Calculated properties

rSCAN gives CsRbCu2O4 (010) [No. 38] (12.7 Å thick film) a calculated smallest direct gap of 1.093 eV.
Measurements on bulk ZnSiAs2 (chalcopyrite, I-42d) find a smallest direct gap of 2.12 eV (300 K, A transition, pseudodirect material). DFT-PBE gives chalcopyrite ZnSiAs2 (110) [No. 122] (7.9 Å thick film) a calculated smallest direct gap of 0.888 eV.
Measurements on bulk PbSe (rocksalt, Fm-3m) find a smallest direct gap of 0.29 eV (300 K). PBE0@PBE predicts that a two-dimensional (2D) nanosheet of PbSe [No. 63] (layer count 3) has a calculated smallest direct gap of 2.061 eV.
DFT-PBE predicts that the (001) surface of Ag4WO4 [I4/mmm] (7.3 Å film) has a calculated smallest direct gap of 0.157 eV.
DFT-PBEsol gives ordered In0.5Sc0.5N (010) [No. 33] (7.0 Å thick film) a calculated smallest direct gap of 1.768 eV.
r2SCAN+rVV10 predicts that a two-dimensional (2D) nanosheet of SnBiSbSe4 [No. 160] (thickness 1 layer) has a calculated smallest direct gap of 0.949 eV.
DFT-r2SCAN gives Ti2SnGeO8 (010) [No. 71] (9.8 Å thick film) a calculated smallest direct gap of 1.496 eV.
As measured, C (Fd-3m) has a smallest direct gap of 7.02 eV (diamond, single crystal, 295 K, reflectance). HSE06@PBE predicts that C [No. 227] has a calculated smallest direct gap of 6.951 eV.
DFT-PBEsol gives CaV2O6 (110) [No. 12] (13.7 Å thick film) a calculated smallest direct gap of 2.557 eV.
In the lab, bulk YTaO4 (C2/c) shows an optical gap of 5.0 eV (single crystal, absorption edge from Tauc plots of polarized transmittance). DFT-PBE predicts that YTaO4 (100) [No. 4] (5.2 Å thick film) has a calculated smallest direct gap of 3.108 eV.
SCAN gives NaLaO2 [No. 166] a calculated smallest direct gap of 4.897 eV.
HSE06@PBE predicts that a film, in (100) orientation, of Mg3H2Cl4 (slab thickness of about 7 Å, surface indexed in the ordered cell) has a calculated smallest direct gap of 5.682 eV.
In the lab, Cu2CdGeSe4 (I-42m) shows an optical gap of 1.2 eV (taken as a direct gap, at 300 K, from a Tauc plot of absorption, on a single crystal). DFT-r2SCAN gives stannite Cu2CdGeSe4 (100) [No. 121] (14.3 Å thick film) a calculated smallest direct gap of 0.883 eV.
Measurements on GeSe (Pnma) find a smallest direct gap of 1.52 eV (nanostructure, 4 layers, diffuse reflectance). HSE06@PBE gives a two-dimensional (2D) nanosheet of orthorhombic GeSe (layer count 2) a calculated smallest direct gap of 1.508 eV.
DFT-PBE predicts that HfSiO4 (010) [No. 65] (13.1 Å thick film) has a calculated smallest direct gap of 1.706 eV.
DFT-PBEsol gives the (11-20) surface of AuGaPAs [R3m] (5.8 Å film) a calculated smallest direct gap of 0.363 eV.
PBE+D3(BJ) predicts that In2NP (11-20) [No. 156] (7.8 Å thick film) has a calculated smallest direct gap of 0.686 eV.
HSE06@PBE predicts that In2AlSb3 (100) [No. 119] (9.1 Å thick film) has a calculated smallest direct gap of 1.371 eV.
In experiments on bulk Sb2SeTe2 (alloy, R-3m), the band gap is 0.38 eV (4.2 K, infrared transmission). r2SCAN+D3(BJ) predicts that a two-dimensional (2D) nanosheet of Sb2SeTe2 [No. 160] (layer count 2) has a calculated smallest direct gap of 0.504 eV.
HSEsol gives ordered Sn0.25Si0.75C (11-20) [No. 160] (6.4 Å thick film) a calculated smallest direct gap of 1.439 eV.
Experimentally, bulk ScN (rock-salt, Fm-3m) has a smallest direct gap of 2.1 eV. DFT-PBEsol gives rock-salt ScN (001) (6.7 Å thick film) (remark: doubtful: the gap is so narrow that the bands may be crossed or inverted) a calculated smallest direct gap of 0.066 eV.
HSE06@PBE gives a two-dimensional (2D) nanosheet of HfSn2Se6 [No. 12] (thickness 1 layer) a calculated smallest direct gap of 1.532 eV.
In the lab, Ag2O (Pn-3m) shows a band gap of 1.4 eV. HSE06+D3(BJ)-ATM gives cuprite-type Ag2O [Pn-3m] a calculated smallest direct gap of 1.290 eV.
HSE06@PBE predicts that a two-dimensional (2D) nanosheet of Bi3SbTe6 [No. 8] (thickness 1 layer) has a calculated smallest direct gap of 1.564 eV.
DFT (LDA) gives the (010) surface of Cd2SnO4 [Pbam] (14.9 Å film) a calculated smallest direct gap of 0.542 eV.
Experimentally, bulk ReSSe (alloy, P-1) has an optical gap of 1.39 eV (exciton peak in optical absorption). HSE06@PBE predicts that a sheet of ReSSe [P-1] (2 layers) has a calculated smallest direct gap of 1.865 eV.
DFT (LDA) predicts that a sheet of Sn2BiNbO6 [R3] (2 layers) has a calculated smallest direct gap of 2.301 eV.
DFT-r2SCAN gives the (010) surface of Si2N2O [Cmc21] (8.3 Å film) a calculated smallest direct gap of 3.667 eV.
In experiments on bulk PbO (P4/nmm), the smallest direct gap is 2.84 eV (300 K, optical absorption). DFT-PBEsol predicts that a two-dimensional (2D) nanosheet of α-PbO [No. 129] (layer count 3) has a calculated smallest direct gap of 2.019 eV.
DFT-PBEsol gives monoclinic ZnWO4 (001) (9.9 Å thick film) a calculated smallest direct gap of 3.071 eV.
Experiment gives WMoS2Se2 (alloy, P63/mmc) an optical gap of 1.74 eV (nanostructure, UV-Vis absorbance). PBE+D3(BJ) gives a two-dimensional (2D) nanosheet of WMoS2Se2 [No. 6] (thickness 1 layer) a calculated smallest direct gap of 1.637 eV.
DFT-HSE06 gives ordered Ga0.2Al0.8As (100) [No. 82] (13.5 Å thick film) a calculated smallest direct gap of 1.133 eV.